Calculated properties

Na2CaHfTe4 (P2/m)
functional: HSE06
computed minimum vertical band gap: 0.898 eV

Ba2TlTaO6 (Fm-3m)
functional: HSE06
highest zone-center phonon frequency of the computed cell: 823.4 cm-1

D019 Ir3W
functional: BEEF-vdW
average DOS within approximately ±0.4 eV of the Fermi level: 0.614 states/eV per atom

delafossite CoO2Pd (R-3m), P = 5 GPa
functional: r2SCAN
remark: doubtful: two programs disagree under PBEsol
unscreened plasma frequency along c: 0.249 eV
ρ0 × λ (∥ c): 5496 10⁻¹⁶ Ω m²
expt.: CoO2Pd (R-3m) at ambient pressure: plasma energy = 0.285 eV (single crystal, along c, 295 K, polarized reflectance)

yttrium oxytelluride (I4/mmm), biaxial ε∥ = -1.6%, (110) plane
functional: BLYP
computed band gap: 1.3 eV

molybdenum mononitride (P63/mmc)
functional: PET-OMAD-S (machine-learned potential)
volume per atom: 10 Å³ per atom
expt.: MoN (P63mc): volume = 10.01 Å³/atom (diffraction)

HfMoCN (Pmn21)
functional: BEEF-vdW
volume per atom: 12 Å³ per atom

Hg4Se3Te (R3m)
functional: SG4
volume per atom: 30 Å³ per atom

Cd2HgS2Te (P3m1)
functional: PBEsol
VRH shear modulus G: 14.64 GPa
Young's modulus (Voigt–Reuss–Hill average): 40.13 GPa
second-order elastic constant C11: 75.96 GPa
second-order elastic constant C12: 41.46 GPa
second-order elastic constant C13: 36.65 GPa
second-order elastic constant C33: 84.80 GPa

AlCuRu2 (Pmmm)
functional: LAK
volume per atom: 13 Å³ per atom

strontium dioxide (Cmcm)
functional: HSE06
computed band gap: 4.4 eV

Rh3Ag2Sb (P-3m1), -1.2% biaxial strain in the (0001) plane
functional: PBEsol
lowest Γ-point phonon frequency excluding acoustic modes (imaginary reported as negative): 85.91 cm-1